{"compound": "ordered SnS0.5Te0.5", "space_group": "R-3m, #166", "system": "(11-20) slab, t_film = 8.5 Å", "method": "optB88-vdW", "electron affinity χ [eV]": 3.9}
{"compound": "ordered Si0.5Ge0.5", "space_group": "C2/c, #15", "system": "(100) slab, hydrogen-terminated film, 9.6 Å thick", "method": "r2SCAN", "electron affinity χ [eV]": 3.5}
{"compound": "cesium calcium bromide (CsCaBr3)", "space_group": "P6_3/mmc, #194", "system": "(10-10) slab, t_film = 20.0 Å", "method": "r2SCAN", "electron affinity χ [eV]": 1.5}
{"compound": "CdZnTe2", "space_group": "P3m1", "system": "(11-20) surface, 8.8 Å film", "method": "PBE+D4", "electron affinity χ [eV]": 3.6}
{"compound": "tungsten disulfide (WS2)", "space_group": "P6_3/mmc, #194", "system": "atomically thin sheet, 1-layer", "method": "RPBE", "electron affinity χ [eV]": 3.5, "expt.": "WS2 (R3m): electron affinity 3.62 eV (film, 1 layer, inverse photoemission with UPS)"}
{"compound": "ordered MoS1.25Se0.25Te0.5", "space_group": "Cm, #8", "system": "atomically thin sheet, 2-layer stack", "method": "LDA", "remark": "doubtful", "electron affinity χ [eV]": 3.8}
{"compound": "CuPt-ordered Ga2PAs", "space_group": "R3m", "system": "(11-20) surface, 6.0 Å film", "method": "LDA", "electron affinity χ [eV]": 4.9}
{"compound": "platinum diselenide (PtSe2)", "system": "atomically thin sheet", "method": "r2SCAN", "electron affinity χ [eV]": 4.4}
{"compound": "InGa4AlN6", "space_group": "Cm, #8", "system": "(010) slab, t_film = 4.9 Å", "method": "PBE", "electron affinity χ [eV]": 4.5}
{"compound": "ordered In0.5Ga0.5Se", "space_group": "R3m, #160", "system": "atomically thin sheet, 2-layer stack", "method": "PBE+D3(BJ)", "remark": "doubtful", "electron affinity χ [eV]": 4.7}
{"compound": "Al4GeO8", "space_group": "C2/m, #12", "system": "(001) slab, t_film = 15.2 Å", "method": "HSE06@PBE", "electron affinity χ [eV]": 3.9}
{"compound": "GeSi3", "space_group": "P21/m", "system": "(010) surface, 3.9 Å film, hydrogen-capped", "method": "HSE06", "electron affinity χ [eV]": 2.4}
{"compound": "GeMg2Se3", "space_group": "P-3m1, #164", "system": "(11-20) slab, t_film = 3.9 Å", "method": "PBE", "electron affinity χ [eV]": 3.6}
{"compound": "ordered Sn0.5Ge0.5Sb2Te4", "space_group": "C2/m, #12", "system": "atomically thin sheet, 1-layer", "method": "rev-vdW-DF2", "electron affinity χ [eV]": 4.4}
{"compound": "wurtzite cadmium sulfide", "system": "(11-20) slab, t_film = 10.3 Å", "method": "PBEsol", "electron affinity χ [eV]": 4.3, "expt.": "CdS (P63mc): electron affinity 4.8 eV (single crystal, photoemission)"}
{"compound": "In2GaAlN4", "space_group": "P3m1", "system": "(11-20) surface, 6.7 Å film", "method": "PBE0@PBE", "electron affinity χ [eV]": 4.0}